| Compound | Symmetry | System | Theory | Volume per atom [Å³ per atom] | experiment |
|---|---|---|---|---|---|
| Bi3CeSe6 | #11 | - | r2SCAN+rVV10 | 29.0 | - |
| Al2SrSi2O8 | #15 | - | DFT-r2SCAN | 13.5 | - |
| AlPdBa2 | #160 | - | optB86b-vdW | 37.2 | - |
| KPr2Te3 | P-3m1 | - | r2SCAN+rVV10 | 35.5 | - |
| LaSb | P4/mmm | - | r2SCAN+rVV10 | 30.0 | LaSb (Fm-3m): volume = 33.93 Å³/atom (diffraction) |
| CuSiAsTe | #160 | no spin | HSE06+D3 | 22.4 | - |
| SnGaLa | #63 | no spin | r2SCAN+rVV10 | 25.8 | - |
| In24RuAs7Se24 | P1 | - | r2SCAN+rVV10 | 28.3 | - |
| Pd2Li2H | #123 | - | DFT-PBEsol | 11.3 | - |
| AsPO5 | #19 | - | DFT-HSE06 | 11.3 | volume = 11.14 Å³/atom (diffraction) |
| Zr3Ti | Pm-3m | - | DFT-r2SCAN | 22.0 | - |
| Au5Sc3 | #123 | - | DFT-r2SCAN | 18.6 | - |
| RhFe2 | #63 | - | DFT-r2SCAN | 12.9 | - |
| defect chalcopyrite Ga2ZnTe4 | - | - | r2SCAN+rVV10 | 30.1 | - |
| Ga2NiCe | #65 | - | DFT-r2SCAN | 18.9 | - |
| tetragonal Nb5Ge3 | - | - | DFT-r2SCAN | 16.7 | - |